Compound & Symmetry & Functional & Result & lab value \\
\hline
intermetallic Sc₂FeAl₃ & R3̄m & r2SCAN meta-GGA & unscreened plasma energy of free electrons 4.23 eV; least unscreened plasma energy over polarisations 4.03 eV; lowest plasmon 15.64 eV; sunlight absorbed by an opaque piece 44 %; daylight through a 10 nm film 26 %; width of hyperbolic range 0.00 eV & - \\
intermetallic ScNi₂Sn₃ & I4/mmm & r2SCAN meta-GGA & mean Bader basin volume (Sc) 13.3 Å³; mean Bader basin volume (Ni) 16.6 Å³; mean Bader basin volume (Sn) 24.3 Å³ & - \\
sodium lithium gallium chloride NaLiGa₂Cl₈ & I4̄m2 & r2SCAN+rVV10 & distance to the next valence band 0.00 eV & - \\
intermetallic Sc₂RhIr & Fm3̄m & r2SCAN meta-GGA & volume 17 Å³ per atom & - \\
intermetallic Ca₂CuSn₂ & C2/m & r2SCAN meta-GGA & colour CIELAB (L*) 76; colour CIELAB (a*) 3; colour CIELAB (b*) -1; colour CIELAB (C*) 3 & - \\
YMg & P4/nmm & r2SCAN meta-GGA & formation energy 0.0 eV per atom & YMg (Pm-3m): formation enthalpy = -0.1306 eV/atom (powder) \\
barium manganese uranium oxide Ba₂MnUO₆ & Fm3̄m & r2SCAN+U & mean Bader basin volume (Ba) 23.2 Å³; mean Bader basin volume (Mn) 9.4 Å³; mean Bader basin volume (U) 13.6 Å³; mean Bader basin volume (O) 13.9 Å³ & - \\
hafnium ruthenium antimonide Hf₂Ru₃Sb₂ & R3m & r2SCAN meta-GGA & nearest neighbours (Ru–Sb) 2.69 Å; nearest neighbours (Hf–Ru) 2.70 Å & - \\